Simulation summary

| Compound | Space group | System | experimental value | Method | Volume [Å³/atom] |
|---|---|---|---|---|---|
| AgTlSe | Pnma | - | volume 25.11 Å³/atom (diffraction) | DFT-PBE | 25.4 |
| NbRu2IrO8 | Imm2 | 2.5 GPa | - | DFT-PBEsol | 10.7 |
| Ni2OF2 | P42/nmc | - | - | PBE+U | 17.4 |
| AgScGe2O6 | R-3 | - | - | DFT-PBEsol | 13.4 |
| Pb3Cd3S2Se4 | P4mm | - | - | PET-OMat-S (machine-learned potential) | 26.2 |
| Cd2PI | R3m | +0.75% biaxial strain in the (0001) plane | - | PET-OMat-S+D3(BJ) (machine-learned potential) | 31.5 |
| 3R-calcium digermanide | - | - | - | MACE-MPA-0 (machine-learned potential) | 24.0 |
| TiMoSe3Te | P3m1 | - | - | PBE+D3(BJ) | 21.3 |
| Ge2Ga2O5 | P-3m1 | - | - | DFT (LDA) | 11.4 |
| InAlN2 | Pmc21 | +2.4% biaxial strain parallel to (001) | - | PET-OMat-S (machine-learned potential) | 13.5 |
| ScAlAs2 | Pnma | - | - | MACE-MPA-0 (machine-learned potential) | 20.2 |
| VTaSe4 | Cmmm | -1.5% uniaxial strain along [001] | - | CHGNet 0.3.0 (machine-learned potential) | 22.6 |
| cubic lanthanum aluminate | Pm-3m | 3 GPa | LaAlO3 (Pm-3m) at ambient pressure: volume 11.11 Å³/atom (diffraction) | PET-OMAD-S (machine-learned potential) | 10.7 |
| Cu2ScAlO4 | P-3m1 | - | - | PW91 | 11.6 |
| RuPtS4 | Cmmm | - | - | DFT-PBEsol | 17.5 |
| Ga2InBN4 | Cm | - | - | DFT-PBEsol | 10.8 |